Simulation summary

* (010)-oriented orthorhombic TiCo3Al2 surface (Cmmm, no. 65), 18.3 Å thick: BEEF-vdW (remark: doubtful) work function φ 4.88 eV
* (100)-oriented orthorhombic Ti2Cu3Al surface (Cmmm, no. 65), 4.1 Å thick: BEEF-vdW work function φ 4.48 eV
* (110)-oriented tetragonal Ni5Ga4Al surface (P4/mmm, no. 123), 8.2 Å thick: HSE06 computed band gap Eg 0.00 eV
* tetragonal La2Pd4P3 (I-4m2, no. 119): r²SCAN+SOC (remark: doubtful: it includes the strain energy of another functional's geometry) ΔEf -1.19 eV atom⁻¹
* θ-CuGa2: r²SCAN+D3(BJ) mean density of states in a window of roughly ±0.2 eV centred on EF 0.236 states/eV per atom, mean Fermi velocity ⟨vF⟩ 11.84 10⁵ m/s
* cubic NbW2 (Fd-3m, no. 227), Y_Nb, substitution level 1/8: r2SCAN ΔE_sub 0.00 eV
* rhombohedral germanium monosulfide (R3m, no. 160), P_S, substitution level 1/16: PBEsol ΔE_sub 0.86 eV
* Sr3SiO (Pnma), (001) surface, 10.6 Å film: HSE12s computed band gap Eg 0.35 eV; vs lab value: Sr3SiO (Pnma): optical gap = 0.84 eV (from a Tauc plot for a direct gap, at room temperature, by diffuse reflectance, on a pressed powder)